| formula | space group | case | lab value | functional | volume [A^3/atom] |
|---|---|---|---|---|---|
| tetragonal MgLa6Al | P4/mmm | +3% uniaxial strain along [001] | - | PET-OMAD-S (machine-learned potential) | 30.8 |
| CsCl-type MgTl | - | - | volume = 23.88 Å³/atom (diffraction) | DFT (PBEsol) | 23.4 |
| trigonal Mg3SiSe | P3m1 | - | - | DFT (PBEsol) | 21.1 |
| tetragonal Sr2TiRuO6 | P4/mmm | - | - | optB88-vdW | 12.2 |
| tetragonal Sr2TiSnO6 | P4/mmm | - | - | DFT-LDA | 12.3 |
| trigonal GeSi7 | P3m1 | - | - | GFN1-xTB (tight binding) | 22.3 |
| monoclinic LiBeN | P2_1/c | - | volume = 8.58 Å³/atom (diffraction) | DFT (PBEsol) | 8.4 |
| trigonal Hf5NbN6 | P-3m1 | -0.5% biaxial strain in the (0001) plane | - | DFT (PBE) | 11.5 |
| Sr2Mg3As2O2 | I4/mmm | - | - | DFT (PBEsol) | 18.5 |
| delafossite CuRhO2 | R-3m | - | volume = 11.71 Å³/atom (diffraction) | DFT (PBE) | 12.1 |
| orthorhombic TiTaAl6 | Cmmm | - | - | DFT (PBEsol) | 15.6 |
| trigonal InGa2N3 | P3m1 | - | - | GFN1-xTB (tight binding) | 14.2 |
| trigonal GdMn2Sb2 | P-3m1 | at 6 GPa | - | MACE-MPA-0 (machine-learned potential) | 22.1 |
| Si3Sb4 | P31c | - | - | PET-OMat-S (machine-learned potential) | 30.2 |
| tetragonal SrTi2SnO6 | P4/mmm | at 4.5 GPa | - | AM05 | 11.6 |
| orthorhombic La2AuCuSe4 | Pma2 | -1.2% biaxial strain in the (001) plane | - | MACE-MPA-0 (machine-learned potential) | 24.9 |